Computed values

W₂S₃Se (No. 8), free-standing 2D crystal, 1 ML
functional: DFT (PBEsol)
calculated minimum direct band gap: 1.859 eV

Cd7S5Te2 (R3m), neutral Cd vacancy (site 2 of 7), 42-atom cell, from the pure elements
functional: MACE-MPA-0 (machine-learned potential)
energy of formation: 2.23 eV

Zn₅S₃Se₂ (No. 8)
functional: r2SCAN meta-GGA
formation energy from the elements: -0.93 eV per atom

GeCr₂SiSe₆ (No. 146), free-standing 2D crystal, 1 ML
functional: DFT-LDA
electron affinity: 5.10 eV

GeSi₅ (No. 44), substitutional Mg on the Si site (MgSi) (next to 2 Ge and 2 Si), 1 of 25 replaced
functional: r2SCAN0
calculated widest band gap in the vicinity of the Fermi level: 0.848 eV
calculated occupied-unoccupied gap: 0.000 eV
net spin magnetisation per cell: 0.000 Bohr magnetons
maximum local spin moment: 0.000 Bohr magnetons

Li4AgCuBi2 (R3m), neutral Cu vacancy, 32-atom cell, from the pure elements
functional: vdW-DF2
remark: doubtful: it includes the strain energy of another functional's geometry
energy of formation: -0.81 eV

ZrO₂ (zirconium oxide), (100) slab, thickness ~8 Å, S replacing the outermost O atoms
functional: HSE06@PBE
calculated bandgap energy: 2.53 eV

rock-salt strontia(0 0 1) slab (No. 225), film 7.8 angstroms in thickness
functional: DFT (PBE)
electron affinity: 1.26 eV
experiment: SrO (Fm-3m): electron affinity = 1 eV

SnSiGe₂ (No. 156), neutral vacancy on the Sn sublattice (VSn), 36-site supercell, all Δμ = 0 relative to the elemental phases
functional: DFT-LDA
remark: doubtful: it includes the strain energy of another functional's geometry
energy of formation: 3.43 eV

BiSb (bismuth antimonide) (No. 160), (112̄0) surface, film 13.3 angstroms in thickness
functional: HSEsol
calculated minimum direct band gap: 0.532 eV

Ir₄ZnAlB₄(1 1 0) slab (No. 12), film 8.5 angstroms in thickness
functional: DFT (PBEsol)
N(E) within ~0.2 eV of EF: 0.579 states/eV per atom

orthorhombic germanium monoselenide, free-standing 2D crystal, 3L
functional: DFT-LDA
electron affinity: 3.90 eV
experiment: GeSe (Pnma): electron affinity = 4.27 eV (ionisation energy less the band gap)

Hf2TiC3 (P-3m1), (10-10) surface, 11.1 Å film
functional: DFT (PBE)
E_vac − EF: 3.58 eV

MgCd₂ZnO₄ (No. 38), neutral vacancy on the Zn sublattice (VZn), 32-atom supercell
functional: DFT (PBEsol)
net spin magnetisation per cell: 2 Bohr magnetons
maximum local spin moment: 0.322 Bohr magnetons

CoAgAl₂(1 1 0) slab (No. 123), film 8.1 angstroms in thickness
functional: DFT (PBEsol)
E_vac − EF: 4.78 eV

Hf₂ZrCN₂ (No. 139)
functional: DFT (PBE)
N(E) within ~0.4 eV of EF: 0.234 states/eV per atom